Task: estimate the r2SCAN+rVV10 result for the magnesium beryllium selenide MgBeSe2 (space group Pna2_1).
Answer: ΔHf -1.16 eV/atom

Task: estimate the DFT-r2SCAN result for Fe3Ni intermetallic (space group Cmmm).
Answer: mass per unit volume 8.18 g/cm³, formation energy ΔEcp relative to the most competing phases 38 meV/atom, E_coh per atom 4.69 eV/atom and DOS(EF) 0.71 per eV per atom

Q: What does DFT-r2SCAN give for MgAu4Zn3 (space group Im-3m)?
A: The atomic volume is 16.0 Å3/atom.

Q: What does DFT-r2SCAN give for Ca16Si14BAsN32 (space group P2)?
A: The ΔHf is -1.34 eV/atom.

Task: estimate the Boltzmann equation in the hybrid HSE06 result for AlF2O6V3 (space group C2/m) (remark: without scattering by spins).
Answer: κ_lat anisotropy (most conductive over least conductive direction) at T = 300 K in HSE06 2.1, lowest principal lattice thermal conductivity κ_lat at T = 300 K with the HSE06 hybrid functional 16.24 W/mK and HSE06-BTE ⟨κl⟩ at 300 K 25.31 W/mK

Q: What does DD-r2SCANH with spin-orbit coupling give for the copper beryllium aluminum sulfide CuBe2AlS4 (space group I-4)?
A: The theoretical band gap is 3.91 eV.

Task: estimate the r2SCAN+rVV10 result for Mg3ZnSb8 (space group C222).
Answer: shear modulus μ 15 GPa and Young's modulus E 39 GPa

Task: estimate the DFT-r2SCAN result for the (22-1) surface of Hf2Os2PdPtSb4Zr2 (space group C2) (remark: may be polar).
Answer: specific surface energy 1.69 J/m^2

Q: What does r2SCAN+rVV10 give for the (031) surface of Ag2Hg intermetallic (space group Immm)?
A: The work function φ is 4.59 eV.

Task: estimate the strained cells' levels (r2SCAN, without spin-orbit coupling) result for Ba3C4N2 (space group P21/c) (temperature: 900, bands: hse06, carriers: electrons, doping: 19).
Answer: conduction-band deformation potential 2.0 eV

Task: estimate the DFT-r2SCAN result for MgCuSn intermetallic (space group F-43m).
Answer: atomic volume 19.6 Å3/atom
When it is measured, the volume is 20.09 Å³/atom (diffraction).

Task: estimate the DFT-r2SCAN result for Au2Be (space group Pnnm).
Answer: shear modulus μ 39 GPa and Young's modulus E 106 GPa

Task: estimate the DFT-PBEsol result for Tb3Al intermetallic (space group Pm-3m).
Answer: atomic volume 25.9 Å3/atom

Q: What does DFT-r2SCAN give for the yttrium sulfide Y2S3 (space group P-4m2)?
A: The shear modulus μ is 48 GPa and the Young's modulus E is 122 GPa.

Task: estimate the r2SCAN+rVV10 result for the (110) surface of Si(SeO3)2 (space group Pa-3).
Answer: specific surface energy 1.01 J/m^2

Q: What does HSE06 with independent particles, at long wavelengths give for MoO3 (space group Pc)?
A: The HSE06 independent-particle birefringence in the long-wavelength limit is 0.131 and the independent-particle refractive index n(λ → ∞) from the HSE06 band structure is 2.29.
Measurements on MoO3 (Pnma) find a refractive index of 2.3.